First-principles data

PBEsol predicts that Pt2Si (I4/mmm, no. 139) has a lattice constant a of 3.930 Å and a lattice parameter c of 5.941 Å. As measured, it has a = 3.933, c = 5.91 Å.
PBE predicts that YScCo4B4 (P4/mmm, no. 123) has a lattice constant a of 3.515 Å and a lattice parameter c of 8.949 Å.
PBE predicts that palladium replacing nickel (Pd_{Ni}) in La7Ni3 (P63mc, no. 186) (16.7% Pd) has a lattice constant a of 10.15 Å, a lattice parameter c of 6.505 Å, an average bond length at the dopant site (6 nearest neighbors) of 3.029 Å and a change in cell volume per atom of 1.383 %.
PBE gives mercury replacing sodium (Hg_{Na}) (site 2 of 2) in Na2TaNbO6 (C2, no. 5) (25% Hg) a lattice constant a of 5.259 Å, a b-axis length of 9.732 Å, a lattice parameter c of 5.814 Å, an average bond length at the dopant site (7 nearest neighbors) of 2.732 Å and a change in cell volume per atom of 5.470 %.
PBEsol predicts that bromine replacing tellurium (Br_{Te}) (site 2 of 3) in a sheet of Bi2Sb2Se3Te3 (1 in 6) has a lattice constant a of 4.226 Å, a b-axis length of 7.200 Å, a vertical height h between the lowest and highest atoms of 7.370 Å, an average bond length at the dopant site (6 nearest neighbors) of 3.210 Å and a relative variation of the area per atom of 1.051 %.
PBEsol predicts that chlorine replacing selenium (Cl_{Se}) in CdMnSeTe (Cm, no. 8) (1 in 8) has a lattice constant a of 7.409 Å, a b-axis length of 4.358 Å, a lattice parameter c of 7.531 Å, an average bond length at the dopant site (4 nearest neighbors) of 2.746 Å and a change in cell volume per atom of 0.409 %.
r2SCAN gives tungsten replacing antimony (W_{Sb}) in CsSbO3 (Pm-3m, no. 221) (1 in 8) a lattice constant a of 4.150 Å and an average bond length at the dopant site (6 nearest neighbors) of 1.967 Å.
PBEsol gives Ge9Si (R3m, no. 160) a lattice constant a of 3.994 Å and a lattice parameter c of 48.84 Å.
PBE predicts that SiO2 (I-4, no. 82) has a lattice constant a of 8.844 Å and a lattice parameter c of 5.086 Å.
PBE gives ScInSi2O7 (C2, no. 5) a lattice constant a of 6.646 Å, a b-axis length of 8.661 Å, a lattice parameter c of 4.749 Å, a D_calc of 4.089 g cm⁻³, a mean nearest-neighbor separation of 1.728 Å and a lattice parameter β (conventional cell) of 103.0 degrees.
rev-vdW-DF2 gives As substituting for Te (6-fold site) in GeBi2Te4 (R-3m) (1 in 16) a lattice constant a of 4.327 Å, a lattice parameter c of 41.05 Å, an average bond length at the dopant site (6 nearest neighbors) of 2.948 Å and a change in cell volume per atom of -2.476 %.
PBEsol predicts that bismuth replacing osmium (Bi_{Os}) in RbOs2O6 (I41/amd, no. 141) (1 in 8) has a lattice constant a of 7.237 Å, a lattice parameter c of 10.29 Å, an average bond length at the dopant site (6 nearest neighbors) of 2.212 Å and a change in cell volume per atom of 3.150 %.
r2SCAN predicts that InAl5N6 (Cm) has a lattice constant a of 11.66 Å, a b-axis length of 3.165 Å and a lattice parameter c of 7.519 Å.
r2SCAN gives Sb substituting for Te (site 1 of 3) in Cd5Hg2SeTe6 (Imm2) (1 in 12) a lattice constant a of 4.574 Å, a b-axis length of 32.27 Å, a lattice parameter c of 6.496 Å, an average bond length at the dopant site (4 nearest neighbors) of 2.760 Å and a change in cell volume per atom of -0.270 %.
PBEsol predicts that tin replacing aluminum (Sn_{Al}) in InAlSb2 (R3m, no. 160) (under +0.75% of biaxial strain in the (0001) plane ({111} on the underlying cubic axes), 14.3% Sn) has a lattice constant a of 4.518 Å, a lattice parameter c of 22.06 Å, an average bond length at the dopant site (4 nearest neighbors) of 2.897 Å and a change in cell volume per atom of 0.854 %.
PBE+D3(BJ) gives bromine replacing selenium (Br_{Se}) (site 2 of 2) in γ-GaSe (under -1.5% of biaxial strain in the (0001) plane, 12.5% Br) a lattice constant a of 3.717 Å, a lattice parameter c of 24.06 Å, an average bond length at the dopant site (3 nearest neighbors) of 2.702 Å and a change in cell volume per atom of 0.015 %.